First-principles data

* Ag$_{2}$BC$_{2}$ (I4/mmm), on the lattice of Sc2BC2: LDA density of states N(E) averaged over approximately E$_{F}$ ± 0.2 eV 0.609 states/eV per atom
* BiScAl$_{2}$N$_{4}$ (R$\bar{3}$m), on the lattice of YScAl2N4: PBEsol (remark: doubtful: the gap is so narrow that the bands may be crossed or inverted) computed smallest valence-to-conduction band gap at the same k-point 1.132 eV
* TiTa$_{2}$C$_{3}$ (P$\bar{3}$m1): PET-OMat-S (machine-learned potential) formation energy from the elements -0.76 eV per atom
* β-WB (Cmcm): r²SCAN electrical resistivity at 300 K 13.1 uOhm cm [experimental value: resistivity 86 μΩ cm (β)]
* TaWMoC$_{2}$ (R3m): PET-MAD-S 1.6 (machine-learned potential) lowest zone-center optical phonon frequency (negative if imaginary) 87.47 cm-1
* griceite (LiF), -1% biaxial strain in the (111) plane: PET-MAD-S 1.6 (machine-learned potential) Tr(κ$_{L}$)/3 at 300 K 16.40 W/mK, κ$_{L}$ (⊥ c, 300 K) 16.15 W/mK, c-axis phonon thermal conductivity κ$_{ph}$ at T = 300 K 16.91 W/mK, directionally averaged lattice thermal conductivity at 300 K without isotope scattering 16.53 W/mK [experimental value: unstrained LiF (Fm-3m): thermal conductivity 11.3 W/(m K) (300 K), thermal conductivity 10 W/(m K) (single crystal, 273 K); unstrained LiF (cubic, Fm-3m): thermal conductivity 11.3 W/(m K)]
* YSe (Fm-3m), on the lattice of YS: PBEsol electronic MFP λ$_{e}$ (T = 300 K) 6.203 nm
* Ca$_{2}$ZnN$_{2}$ (I4/mmm), +0.8% biaxial strain in the (001) plane: PBE average electron effective mass 1.29 m0
* B2 AlIr: LDA (remark: doubtful) density of states N(E) averaged over approximately E$_{F}$ ± 0.2 eV 0.245 states/eV per atom, average Fermi velocity 3.644 10⁵ m/s
* SrCdSi (P-6m2): PET-MAD-S 1.6 (machine-learned potential) stiffness matrix element C44 24.00 GPa, ν (Hill average) 0.221, polycrystalline longitudinal sound velocity 4.292 km s⁻¹, transverse wave speed c$_{T}$ in a polycrystalline solid 2.570 km s⁻¹, Θ$_{D}$ (elastic) 282.8 K
* δ-TiH$_{2}$, -1% biaxial strain in the (001) plane: r²SCAN calculated density 3.849 g/cc, average nearest-neighbour interatomic distance 1.912 Å, shortest H nearest-neighbour distance 1.912 Å, maximum first-shell bond length around hydrogen 1.912 Å, ε$_{zz}$ (z normal to the (001) plane) 2.770 % [experimental value: unstrained TiH2 (fcc, Fm-3m): density 3.75 g/cm³]
* PtS (P42/mmc), -1% biaxial strain in the (001) plane: HSE06 computed smallest valence-to-conduction band gap at the same k-point 1.760 eV [experimental value: unstrained PtS (P42/mmc): band gap 0.64 eV (thermal gap)]
* Ti$_{4}$V$_{2}$CN (P$\bar{3}$m1), on the lattice of Ti4Al2CN: PBEsol density of states N(E) averaged over approximately E$_{F}$ ± 0.2 eV 1.216 states/eV per atom
* LaCd$_{2}$Ge$_{2}$ (P$\bar{3}$m1): PBEsol electrical resistivity at 300 K 19.4 uOhm cm
* NaCl-type KI: PBE atomic volume 46.4 Å³ per atom [experimental value: volume 43.78 Å³/atom (diffraction)]
* InBSb2 (P-4m2): PBEsol atomic volume 25.4 Å³ per atom
* wurtzite AlN (P63mc), -0.5% biaxial strain in the (10-10) plane: PBE+D3(BJ) hole conductivity effective mass (directional harmonic mean) 0.668 m0, strain energy 0.634 meV/atom, mean in-plane stress σ$_{∥}$ (positive = tensile) -2.010 GPa
* α-GeTe (R3m), -0.75% biaxial strain in the (0001) plane: PBEsol transverse wave speed c$_{T}$ in a polycrystalline solid 2.334 km s⁻¹, Θ$_{D}$ (elastic) 259.0 K [experimental value: unstrained GeTe (R3m): transverse speed of sound 1.8 km/s (polycrystal, resonant ultrasound spectroscopy), Debye temperature 166 K (calorimetric, low-temperature limit)]
* ordered Ta$_{0.5}$Nb$_{0.5}$W (F$\bar{4}$3m): PBEsol density of states N(E) averaged over approximately E$_{F}$ ± 0.2 eV 0.656 states/eV per atom, average Fermi velocity 7.180 10⁵ m/s, shear modulus (VRH average) 79.53 GPa, E$_{Hill}$ 216.3 GPa, stiffness matrix element C11 398.6 GPa, stiffness matrix element C12 186.9 GPa
* W$_{5}$Ti$_{3}$ (R32): AM05 density of states N(E) averaged over approximately E$_{F}$ ± 0.2 eV 1.098 states/eV per atom
* GaCuS$_{2}$ (P3m1): BLYP (remark: without LO-TO splitting) highest Γ-point phonon frequency 338 cm-1 [experimental value: GaCuS2 (chalcopyrite, I-42d): highest zone-centre phonon 372 cm⁻¹ (Raman spectroscopy)]
* Al2Ge (I4/mcm): PBE density of states N(E) averaged over approximately E$_{F}$ ± 0.2 eV 0.386 states/eV per atom
* AgPN$_{2}$ (I$\bar{4}$2d): HSE06@PBE computed E$_{g}$ 3.50 eV
* TiVC (R3m): PBEsol formation energy from the elements -0.58 eV per atom